Calculated properties

HSE06@PBE predicts that O6 Pb2 Sn1 Zr1 (Cm) (-1.2% equibiaxial strain in (001)) has a calculated lowest direct bandgap of 3.707 eV. HSE06 gives a 2D slab of Cd1 Cl2 (+0.8% equibiaxial in-plane strain) a calculated lowest direct bandgap of 5.238 eV. PBE0@PBE gives a 2D slab of Cl2 Nb1 S1 Se1 a calculated lowest direct bandgap of 3.042 eV. r²SCAN predicts that Al1 O3 Sc1 (R3c) (at 4 gigapascals) has a calculated lowest direct bandgap of 5.464 eV. PBEsol predicts that HfOS (P213) has a calculated lowest direct bandgap of 3.455 eV. mBJ gives Cd2SeTe (P3m1) a calculated lowest direct bandgap of 1.365 eV. HSE06 predicts that Mo1 S4 W1 (P-6m2) (+1% biaxial strain in (0001), no Poisson relaxation) has a calculated lowest direct bandgap of 1.870 eV. In the lab, unstrained Mo1 S4 W1 (alloy, P63/mmc) shows a smallest direct gap of 1.92 eV (80 K, reflectance). PBE0@PBE predicts that M'-YTaO4 (P2/c) (at 7.5 GPa) has a calculated lowest direct bandgap of 7.078 eV. As measured, YTaO4 (C2/c) at ambient pressure has an optical gap of 5.0 eV (single crystal, absorption edge from Tauc plots of polarized transmittance). HSEsol gives wurtzite AlSb a calculated lowest direct bandgap of 1.593 eV. In the lab, AlSb (zincblende, F-43m) shows a smallest direct gap of 2.3 eV (0 K, at zone centre). HSE06@PBE predicts that Al2 Cd1 Hf1 O6 (P-3m1) (+3% biaxial strain in (0001), no Poisson relaxation) has a calculated lowest direct bandgap of 3.285 eV. PBE+D3(BJ) gives Mg1 O2 Zn1 (R-3m) (-1% equibiaxial strain in (0001)) a calculated lowest direct bandgap of 2.971 eV. When Mg1 O2 Zn1 (alloy, P63mc) is measured, the band gap is 4.5 eV (film). PBEsol predicts that Cu1 S3 Se1 Te1 Y3 (P-6) (keeping the NaY3S3TeSe lattice) has a calculated lowest direct bandgap of 1.358 eV. PBE gives Ba2 Hf3 O9 Pb1 (P4/mmm) (remark: doubtful) a calculated lowest direct bandgap of 3.456 eV. SCAN predicts that 1T-SnSe2 (P-3m1) has a calculated lowest direct bandgap of 1.131 eV. In experiments on it, the smallest direct gap is 1.62 eV (CdI2 type (C6), direct transition, optical absorption). r²SCAN predicts that La1 Lu1 Mg1 O4 (I4mm) has a calculated lowest direct bandgap of 3.467 eV. PBEsol gives Ca2NCl (R-3m) a calculated lowest direct bandgap of 2.242 eV. HSE06 predicts that beta-cristobalite SiO2 (Fd-3m) has a calculated lowest direct bandgap of 7.120 eV. As measured, SiO2 (P42/mnm) has an optical gap of 8.75 eV (single crystal, 290 K, optical absorption threshold). HSE06@PBE gives argutite (GeO2) (-0.5% equibiaxial strain in (001)) a calculated lowest direct bandgap of 3.476 eV. Experimentally, unstrained GeO2 (rutile, P42/mnm) has a band gap of 4.68 eV (10 K, optical absorption). PBEsol predicts that As7 Ga4 In3 (R3m) (keeping the In3Ga4P7 lattice) has a calculated lowest direct bandgap of 0.248 eV. PBE+D3(BJ) gives Cl3 Rb5 Se1 (P-62m) a calculated lowest direct bandgap of 0.736 eV. HSE06 predicts that tetragonal perovskite BaTiO3 (uniaxially strained by +1% along [100]) has a calculated lowest direct bandgap of 3.713 eV. In experiments on unstrained BaTiO3 (tetragonal, P4mm), the smallest direct gap is 3.13 eV (single crystal, 298 K, from k^2 extrapolation, optical absorption edge). HSE06 predicts that Li2BiNbO6 (R3) has a calculated lowest direct bandgap of 2.906 eV. r²SCANh gives Sc3Al2InN6 (P31m) (on the lattice of Ga3Al2InN6) a calculated lowest direct bandgap of 4.394 eV. PBE0@PBE gives Al1 Ga3 Sb4 (Amm2) (uniaxially strained by -2% along [010]) a calculated lowest direct bandgap of 1.510 eV.